First-principles data

formula & space group & functional & volume [Å³ per atom] & experimental value \\
\hline
rhombohedral GeSi$_3$C$_4$ & R3m, No. 160 & PET-MAD-S 1.6 (machine-learned potential) & 11 & - \\
cubic PbAg & Pm-3m, No. 221 & DFT (PBEsol) & 23 & - \\
monoclinic SnTiO$_4$ & P2$_1$/c, No. 14 & rigid-ion Morse (force field) & 10 & - \\
brucite H$_2$MgO$_2$ & - & rVV10 & 8 & volume 8.15 Å³/atom (diffraction) \\